{"compound": "ZrPbO4", "space_group": "Cmmm, No. 65", "method": "PBEsol", "volume [Å³/atom]": 13.4}
{"compound": "Hf3CO2", "space_group": "Immm, No. 71", "method": "r2SCAN", "volume [Å³/atom]": 12.1}
{"compound": "ordered Ga0.25Al0.75N", "space_group": "C2/m, No. 12", "system": "-1% biaxial strain in the (001) plane", "method": "r2SCAN", "volume [Å³/atom]": 8.4}
{"compound": "Hf2TiS2Se4", "space_group": "P-3m1, No. 164", "method": "r²SCAN+D3(BJ)", "volume [Å³/atom]": 23.1}
{"compound": "Pd3AgCu2", "space_group": "P4/mmm, No. 123", "method": "HISS+SOC", "volume [Å³/atom]": 14.5}
{"compound": "In2Ga", "space_group": "C2/m, No. 12", "method": "PBEsol", "volume [Å³/atom]": 23.0}
{"compound": "Zr2TaN3", "space_group": "C2/m, No. 12", "method": "r²SCAN+rVV10", "volume [Å³/atom]": 11.5}
{"compound": "SrCu2O3", "space_group": "Cmmm, No. 65", "method": "SevenNet-l3i5 (machine-learned potential)", "volume [Å³/atom]": 13.6}
{"compound": "MnZn2CoSe4", "space_group": "P-42m, No. 111", "method": "HSE03", "volume [Å³/atom]": 24.3}
{"compound": "Y2In2S", "space_group": "R-3m, No. 166", "method": "HSE12s+SOC", "volume [Å³/atom]": 26.5}
{"compound": "magnesium aluminium oxide spinel", "space_group": "Fd-3m, No. 227", "system": "-0.8% uniaxial strain along [110]", "measured": "unstrained MgAl2O4 (Fd-3m): volume 9.45 Å³/atom (diffraction)", "method": "PBEsol", "volume [Å³/atom]": 9.5}
{"compound": "ScAgTe2", "space_group": "P-421m", "method": "MS-B86bl", "volume [Å³/atom]": 26.8}
{"compound": "Ag2CdSnS4", "space_group": "Pm, No. 6", "method": "PET-OMAD-S (machine-learned potential)", "volume [Å³/atom]": 24.0}
{"compound": "Au2Ag3", "space_group": "R-3m, No. 166", "method": "r²SCAN+rVV10", "volume [Å³/atom]": 17.0}
{"compound": "Mg2Cu6B", "space_group": "Fm-3m", "method": "HSE06", "volume [Å³/atom]": 12.9}
{"compound": "IrPt2", "space_group": "P-3m1", "method": "HSE06", "volume [Å³/atom]": 14.7}
{"compound": "NaLuSe2", "space_group": "R-3m, No. 166", "method": "HSE06", "volume [Å³/atom]": 24.8}
{"compound": "Ca4As2ClBr", "space_group": "P2/m", "method": "HSE12s", "volume [Å³/atom]": 27.9}
{"compound": "GaAlNP", "space_group": "R3m, No. 160", "system": "at 2 GPa", "method": "PBEsol", "volume [Å³/atom]": 15.2}
{"compound": "Ag2TeCl6", "space_group": "R-3", "method": "LDA", "volume [Å³/atom]": 23.2}
{"compound": "Ti2N2O", "space_group": "I4/mmm", "method": "r2SCAN", "volume [Å³/atom]": 14.2}
{"compound": "ordered Zn0.5Cd0.5O", "space_group": "P4/mmm, No. 123", "system": "+3.6% uniaxial strain along [001]", "method": "r²SCAN+D4", "volume [Å³/atom]": 11.7}
{"compound": "wurtzite BeO", "space_group": "P63mc", "system": "+3.6% uniaxial strain along [1-100]", "measured": "unstrained BeO (P63mc): volume 6.90 Å³/atom (diffraction)", "method": "PBEsol", "volume [Å³/atom]": 7.0}
{"compound": "ordered AlP0.5Sb0.5", "space_group": "Pmc2_1, No. 26", "system": "at 4 GPa", "method": "r2SCAN", "volume [Å³/atom]": 23.4}